We ran DFT (PBEsol) on Al<sub>2</sub>YLaO<sub>6</sub> (space group I-42m) (uniaxial strain ∥ [100]: -0.8%) and found that its theoretical band gap E<sub>g</sub> is 3.57 eV.
When SnHfO<sub>4</sub> (space group I-4) is calculated with PBE0@PBE, the theoretical band gap E<sub>g</sub> is 6.22 eV.
When NiCo<sub>4</sub>Si<sub>10</sub> (space group C2/m) (uniaxial strain ∥ [001]: -1.6%) is calculated with DFT (PBE), the theoretical band gap E<sub>g</sub> is 0.00 eV.
We ran PBE+D3(BJ) on rutile MgF2 (space group P42/mnm) (+1% biaxial strain in the (001) plane) and found that its theoretical band gap E<sub>g</sub> is 6.91 eV. Measurements on unstrained MgF2 (P42/mnm) find an optical gap of 11.8 eV (single crystal, approximate one-photon absorption edge).
When a sheet of Sb4S3SeTe2 (+4% uniaxial strain along a shortest lattice vector) is calculated with DFT-LDA, the theoretical band gap E<sub>g</sub> is 0.48 eV.
When GaInN<sub>2</sub> (space group P-4m2) is calculated with GW (G0W0 from PBE), the theoretical band gap E<sub>g</sub> is 0.70 eV. As measured, In0.5Ga0.5N (alloy, wurtzite, P63mc) has a band gap of 1.75 eV (film, 295 K, optical absorption).
When SrPbTi2O6 (space group I-42m) (+1.5% biaxial strain in the (110) plane) is calculated with PBEsol+U, the theoretical band gap E<sub>g</sub> is 2.10 eV. In the lab, Pb0.5Sr0.5TiO3 (alloy) shows an optical gap of 3.55 eV (film).
When half-Heusler TiCoSb (space group F-43m) is calculated with DFT (PBEsol), the theoretical band gap E<sub>g</sub> is 1.11 eV.
We ran DFT (PBE) on zinc-blende GaN (space group F-43m) (+0.8% uniaxial strain along [001]) and found that its theoretical band gap E<sub>g</sub> is 1.51 eV. Experiment gives unstrained GaN (sphalerite, F-43m) a band gap of 3.27 eV.
When Ga<sub>2</sub>ScYN<sub>4</sub> (space group R-3m) is calculated with DFT-LDA, the theoretical band gap E<sub>g</sub> is 1.25 eV.
When HfTaN2 (space group P-6m2) is calculated with DFT-LDA, the theoretical band gap E<sub>g</sub> is 0.00 eV.
We ran DFT (PBE) on NbTaSe<sub>8</sub> (space group P422) and found that its theoretical band gap E<sub>g</sub> is 0.00 eV.
When chalcopyrite InCuTe<sub>2</sub> (biaxially strained by +1.5% in the (100) plane, cell otherwise fixed) is calculated with PBE+D3(BJ), the theoretical band gap E<sub>g</sub> is 0.00 eV. Experimentally, unstrained InCuTe2 (I-42d) has a band gap of 0.95 eV.
We ran AM05 on TiNb3Ru4 (space group P4/mmm) (-3.6% biaxial strain in the (001) plane) and found that its theoretical band gap E<sub>g</sub> is 0.00 eV.
When BaPbHf2O6 (space group P4/mmm) (-2% biaxial strain in the (001) plane) is calculated with DFT (PBE), the theoretical band gap E<sub>g</sub> is 3.55 eV.
We ran DFT (PBE) on HfTi2Ni3Sn3 (space group Imm2) (+1.6% uniaxial strain along [001], other dimensions held) and found that its theoretical band gap E<sub>g</sub> is 0.37 eV.
We ran PW91 on GaInNAs (space group R3m) (uniaxial strain ∥ [0001]: +1%) and found that its theoretical band gap E<sub>g</sub> is 0.00 eV.
We ran HSE06 hybrid DFT on PVO<sub>4</sub> (space group I4<sub>1</sub>/a) (remark: doubtful) and found that its theoretical band gap E<sub>g</sub> is 1.97 eV.
We ran DFT (PBEsol) on Nb<sub>2</sub>TaN<sub>3</sub> (space group Amm2) (+1.5% [100] uniaxial strain, lateral dimensions fixed) and found that its theoretical band gap E<sub>g</sub> is 0.00 eV.
When an ultrathin sheet of MoTe<sub>2</sub> (uniaxial strain of -1.6% in the sheet plane, transverse to the shortest primitive vector) is calculated with r2SCAN meta-GGA, the theoretical band gap E<sub>g</sub> is 1.18 eV.
We ran BLYP+U on cubic ReO<sub>3</sub> (space group Pm-3m) and found that its theoretical band gap E<sub>g</sub> is 0.00 eV. When it is measured, the band gap is 0 eV (a metal, no gap).
When TiO2 (space group Fd-3m) is calculated with GW (G0W0 from PBE), the theoretical band gap E<sub>g</sub> is 5.37 eV. When TiO2 (phase not stated) is measured, the band gap is 3.03 eV (300 K).
When TaMoW<sub>2</sub>N<sub>4</sub> (space group P3m1) (uniaxial strain ∥ [1-100]: -1.2%) is calculated with DFT (PBEsol), the theoretical band gap E<sub>g</sub> is 0.00 eV.
We ran HSE06+D3(BJ)-ATM on K<sub>6</sub>Si<sub>2</sub>O<sub>7</sub> (space group P2<sub>1</sub>/c) (uniaxial strain ∥ [010]: +2.4%) and found that its theoretical band gap E<sub>g</sub> is 5.23 eV.